Within PBEsol+SOC, TiMn2Si (space group Fm-3m) is found to have a magnetic moment of 0.49 μB/atom. Within MS0, L12 CrPd3 (space group Pm-3m) is found to have a magnetic moment of 0.00 μB/atom. Within LDA, CuGa5O8 (copper gallium oxide) (space group No. 216) is found to have a magnetic moment of 0.01 μB/atom. InGeCrF6 (space group No. 143) (-1.5% uniaxial strain along [11-20]) was studied in TPSSh, where its magnetic moment equals 0.33 μB/atom. Within PBEsol, IrClBr3 (space group Cc) is found to have a magnetic moment of 0.00 μB/atom. Within PBEsol+SOC, MnFeB2 (manganese iron boride) (space group No. 38) (+4.5% biaxial strain in the (001) plane) is found to have a magnetic moment of 0.91 μB/atom. As measured, unstrained MnFeB2 (alloy, Pnma) has a saturation moment per atom of 0.6816 μB (magnetometry). Within AM05, CrCo2 (space group Immm) is found to have a magnetic moment of 0.29 μB/atom. HfRuFe4 (space group F-43m) was studied in PBEsol+SOC, where its magnetic moment equals 1.60 μB/atom. NaFeI4 (space group I-4) was studied in PBEsol, where its magnetic moment equals 0.00 μB/atom. Within r²SCAN, L21 MnCu2Al is found to have a magnetic moment of 0.96 μB/atom. As measured, MnCu2Al (Fm-3m) has a saturation moment per atom of 0.9 μB. CsNdS2 (cesium neodymium sulfide) (space group No. 194) (+3% biaxial strain in the (0001) plane) was studied in r²SCAN, where its magnetic moment equals 0.75 μB/atom. Within r2SCAN+D3(BJ), SrCuF4 (strontium copper fluoride) (space group No. 140) is found to have a magnetic moment of 0.17 μB/atom. Within AM05, Co10SiGe (space group Imm2) is found to have a magnetic moment of 1.14 μB/atom. Within HSE06, Ni3In2Ge (nickel indium germanide) (space group No. 191) (on the lattice of Ni3In2Sn) is found to have a magnetic moment of 0.12 μB/atom. Within MS-B86bl, PbCrF6 (lead chromium fluoride) (space group No. 148) (on the lattice of CaCrF6) is found to have a magnetic moment of 0.25 μB/atom. Within optB88-vdW, Ni2AuAg3 intermetallic (space group No. 123) is found to have a magnetic moment of 0.08 μB/atom. Within r²SCAN, Mn3CdN (space group Pm-3m) (remark: not the ground state) is found to have a magnetic moment of 2.09 μB/atom. Mg2TiAl intermetallic (space group No. 22) was studied in r²SCAN, where its magnetic moment equals 0.65 μB/atom. Within PBEsol, ScRhNi2 intermetallic (space group No. 123) is found to have a magnetic moment of 0.17 μB/atom. Within PBEsol, MnIr3 intermetallic (space group No. 10) is found to have a magnetic moment of 0.00 μB/atom. Within r²SCAN, Rh3NiGa2 (space group P2/m) (on the lattice of Rh3PtGa2) is found to have a magnetic moment of 0.22 μB/atom. ilmenite-type MnNiO3 (space group No. 148) (-3% biaxial strain in the (0001) plane, other dimensions held) was studied in r²SCAN, where its magnetic moment equals 0.20 μB/atom. Experimentally, unstrained MnNiO3 (R-3) has a saturation moment per atom of 0.088 μB (298 K, room temperature, not ground state). CsTbS2 (cesium terbium sulfide) (space group No. 194) was studied in PBEsol, where its magnetic moment equals 1.50 μB/atom. FeIr7 intermetallic (space group No. 225) was studied in PBEsol+SOC (remark: not the ground state), where its magnetic moment equals 0.41 μB/atom.